DFT results

DFT-PBEsol run on Ni2FeMn (space group Pmmm), +1% (001) biaxial strain finished: cell volume per atom = 11 Å³ per atom
MACE-MPA-0+D3(BJ) (machine-learned potential) run on 2H-tungsten(IV) selenide, 6 GPa finished: cell volume per atom = 19 Å³ per atom; vs experiment: WSe2 (P63/mmc) at ambient pressure: volume = 20.26 Å³/atom (diffraction)
DFT-PBEsol run on CsGeBr2I (space group Amm2) finished: cell volume per atom = 36 Å³ per atom
CHGNet 0.3.0 (machine-learned potential) run on Sc2O2Se (space group I4/mmm) finished: cell volume per atom = 15 Å³ per atom
Stillinger-Weber (force field) run on CdZnS2 (space group P3m1), +2% biaxial strain in the (0001) plane finished: cell volume per atom = 23 Å³ per atom
DFT (LDA) run on Ca2STe (space group P-6m2) finished: cell volume per atom = 32 Å³ per atom
MACE-MPA-0 (machine-learned potential) run on anhydrous beryllium sulfate (space group F-43m) finished: cell volume per atom = 15 Å³ per atom; vs experiment: BeSO4 (I-4): volume = 11.59 Å³/atom (diffraction)
DFT (LDA) run on RbCd4P3 (space group R-3m) finished: cell volume per atom = 24 Å³ per atom
MEAM (force field) run on fcc elemental lithium finished: cell volume per atom = 21 Å³ per atom; vs experiment: volume = 21.35 Å³/atom (diffraction)
DFT (LDA) run on Be2KBO3F2 (space group R32), 20 GPa finished: cell volume per atom = 8 Å³ per atom; vs experiment: Be2KBO3F2 (R32) at ambient pressure: volume = 11.78 Å³/atom (diffraction)
DFT-PBEsol run on κ-AlFe3C, uniaxially strained by +1.5% along [001] finished: cell volume per atom = 10 Å³ per atom
DFT-PBE run on CO2 (space group P6222) finished: cell volume per atom = 8 Å³ per atom; vs experiment: CO2 (Pa-3): volume = 14.82 Å³/atom (150 K, diffraction)